Simulation summary

| crystal | symmetry | method | remark | result | lab value |
|---|---|---|---|---|---|
| rock-salt SrTe | - | r²SCAN+D3 | - | orientation-averaged shear modulus G 23.4 GPa; isotropic Young's modulus 57.9 GPa; orientation-averaged Poisson's ratio 0.236; elastic stiffness c11 88.8 GPa; elastic stiffness c12 10.5 GPa; elastic stiffness c13 10.5 GPa | - |
| zircon DyVO₄ | - | r²SCAN0 | 4f levels left out | calculated minimum direct band gap 5.68 eV | optical gap = 3.72 eV (roughly, at an unstated temperature, by diffuse reflectance, on a polycrystal) |
| Pb₂V₂O₅(SeO₃)₂ | No. 2 | SCAN | - | a 6.838 Å; unit-cell edge length b 7.173 Å; cell length c 9.840 Å; α 96.64 °; crystallographic angle β 93.44 °; lattice angle γ 95.56 ° | - |
| BeTe | F-43m | OFR2 | - | bulk modulus 59 GPa | bulk modulus = 66.8 GPa (zinc blende (B3), powder, 300 K) |